[PBEsol] C54 TiGe2 [Fddd], (010) surface, 4.3 Å film: work function = 4.68 eV
[PBEsol] tungsten molybdenum nitride WMoN2 [P-3m1, no. 164], (10-10)-oriented surface, 4.9 Å film: work function = 4.75 eV
[PBE] As3 Ga4 In4 P1 Sb4 [P3m1, no. 156]: ρ_calc = 5.226 g/cc, mean nearest-neighbour distance = 2.565 Å, cell length a = 8.708 Å, cell parameter along the c axis = 7.166 Å, average bond length from As to its 4 closest atoms = 2.638 Å, average bond length from P to its 4 closest atoms = 2.561 Å
[PBE+D3(BJ)] Sb2 Se1 Te2 [R3m, no. 160], free-standing 2D crystal, 2 layers: calculated min. direct gap = 0.394 eV [measured: bulk Sb2 Se1 Te2 (alloy, R-3m): band gap 0.24 eV (300 K, infrared transmission)]
[PBEsol] RuNi2AgAl4 intermetallic [P4/mmm, no. 123], neutral Ag vacancy (VAg), 32-atom cell, from the pure elements (remark: doubtful: it includes the strain energy of another functional's geometry): formation energy = -0.37 eV
[PBEsol] LiBaP [P31m], Ge substituting for P (next to 3 Ba and 6 Li), 1 in 9: cell length a = 7.565 Å, cell parameter along the c axis = 4.548 Å, mean dopant–neighbour distance over the 9 closest atoms = 3.018 Å, relative change in volume per atom = 0.916 %
[PBEsol] Bi2Sb2SeTe5, As substituting for Te (next to 1 Bi and 2 Sb) in a sheet, 20% As: work function = 5.07 eV
[r²SCAN] hafnium titanium niobium nitride HfTi2NbN4 [C2/m, no. 12], substitutional Zr on the Hf site (ZrHf), 16.7% Zr: DOS near EF (about ±0.4 eV) = 0.384 states/eV per atom
[PBE] HfWNi4 intermetallic [C2/m, no. 12], (100)-oriented surface, 15.6 Å film: work function = 4.23 eV
[PBEsol] Fe3Ge [Pm-3m]: cell length a = 3.597 Å, ρ_calc = 8.569 g/cc, mean nearest-neighbour distance = 2.543 Å, minimum interatomic distance = 2.543 Å [measured: a = 3.66 Å (cubic L1_2 (ε1))]
[PBEsol] molybdenum(110) [Im-3m, no. 229], 11.1 Å film: work function = 4.63 eV [measured: work function 4.95 eV ((110) face)]
[PBEsol] strontium silver nickel arsenide SrAgNiAs2 [I-4m2, no. 119] (remark: without LO-TO splitting): top zone-centre optical mode = 220 cm^-1
[MACE-MPA-0 (machine-learned potential)] Ge1 Pt2 Si1 [P21/m, no. 11] (remark: without LO-TO splitting): top zone-centre optical mode = 352 cm^-1
[LDA] vanadium molybdenum nitride VMoN2 [P-3m1, no. 164], (10-10)-oriented surface, 9.7 Å film: surface energy per unit area = 2.75 J/m²
[RPBE] YGa2 intermetallic [P6/mmm, no. 191]: DOS near EF (about ±0.4 eV) = 0.408 states/eV per atom
[PBEsol] TaGa2Al intermetallic [I-4m2, no. 119], (100)-oriented surface, 5.7 Å film: surface energy per unit area = 1.97 J/m²
[PBEsol] titanium nitride fluoride [I41md, no. 109]: cell length a = 3.853 Å, cell parameter along the c axis = 9.899 Å
[HSE06@PBE] SrHBr [P4/nmm], (100) surface, 12.5 Å film: calculated band-gap energy = 4.73 eV
[PBEsol] Mo1 N2 O2 Ti1(001) [C2/m, no. 12], 18.9 Å film: calculated min. direct gap = 1.555 eV
[r²SCAN] rock-salt YSe [Fm-3m], neutral Y vacancy, 32-atom cell: DOS near EF (about ±0.4 eV) = 0.445 states/eV per atom
[rVV10] Ge2 S1 Se1 [P21/m, no. 11]: hole effective mass mh* harmonically averaged over directions = 0.560 m₀, isotropic shear modulus μ (Hill approximation) = 16.77 GPa, Hill-averaged Young's modulus = 42.43 GPa, ν_VRH = 0.265
[r²SCAN] bismuth oxyselenide(100) [I4/mmm, no. 139], 7.7 Å film: conduction band minimum below the vacuum level = 3.30 eV
[PBE] cesium rubidium iodide CsRbI2 [R-3m, no. 166], neutral Rb vacancy (VRb), 28-atom cell: largest atomic spin magnetic moment = 0.054 μB
[SevenNet-l3i5 (machine-learned potential)] Tl2FeGeTe4 [I-42m]: formation energy from the elements = -0.17 eV/atom